{"formula": "barium metaniobate (BaNb2O6)", "sg": "P-31m", "experiment": "BaNb2O6 (C2221): band gap 3.84 eV (powder, diffuse reflectance)", "xc": "DFT-r2SCAN", "computed min. direct gap [eV]": 4.08}
{"formula": "NaBaSbS3", "sg": "P21/c", "xc": "r²SCAN+rVV10", "computed min. direct gap [eV]": 2.29, "computed band gap including spin-orbit coupling [eV]": 2.22}
{"formula": "Sn3MgCu2S8", "sg": "R-3m", "experiment": "Sn3MgCu2S8 (cubic, Fd-3m): band gap 1.65 eV (powder)", "xc": "DFT-r2SCAN", "computed min. direct gap [eV]": 0.80, "computed band gap including spin-orbit coupling [eV]": 0.76}
{"formula": "olivine-type Mn2GeSe4", "xc": "DFT-r2SCAN", "computed min. direct gap [eV]": 0.65}
{"formula": "sodium trititanate (Na2Ti3O7)", "sg": "P21/m", "experiment": "optical gap 3.7 eV (pristine, undoped, UV-vis diffuse reflectance)", "xc": "DFT-r2SCAN", "computed min. direct gap [eV]": 3.58}
{"formula": "NaMnF4", "sg": "P21/c", "xc": "r²SCAN+U", "computed min. direct gap [eV]": 2.23}
{"formula": "AuLa4LiO8", "sg": "Cmmm", "xc": "DFT-r2SCAN", "computed min. direct gap [eV]": 2.11, "computed band gap including spin-orbit coupling [eV]": 2.14}
{"formula": "AgBiSCl2", "sg": "Cmcm", "xc": "DFT-r2SCAN", "computed min. direct gap [eV]": 1.32, "computed band gap including spin-orbit coupling [eV]": 0.93}
{"formula": "SrB2S4", "sg": "P21/c", "xc": "DFT-r2SCAN", "computed min. direct gap [eV]": 3.12}
{"formula": "RuC4O4F6", "sg": "P-1", "xc": "r²SCAN+rVV10", "computed min. direct gap [eV]": 0.81}
{"formula": "red lead (Pb3O4)", "sg": "Pbam", "experiment": "Pb3O4 (P42/mbc): band gap 2.1 eV (powder, optical)", "xc": "DFT-r2SCAN", "computed min. direct gap [eV]": 1.91, "computed band gap including spin-orbit coupling [eV]": 1.30}
{"formula": "IrP2O7", "sg": "P-1", "xc": "DFT-r2SCAN", "computed min. direct gap [eV]": 0.56}
{"formula": "double perovskite ReCa3O6", "xc": "DFT-r2SCAN", "computed min. direct gap [eV]": 0.26, "computed band gap including spin-orbit coupling [eV]": 0.16}
{"formula": "Al2CuAgSe4", "sg": "I-42m", "xc": "DFT-r2SCAN", "computed min. direct gap [eV]": 1.09}
{"formula": "elpasolite YNaRb2F6", "sg": "Fm-3m", "xc": "DFT-r2SCAN", "computed min. direct gap [eV]": 7.60}
{"formula": "FeLa6Ge2S14", "sg": "P3", "xc": "DFT-r2SCAN", "computed min. direct gap [eV]": 0.97}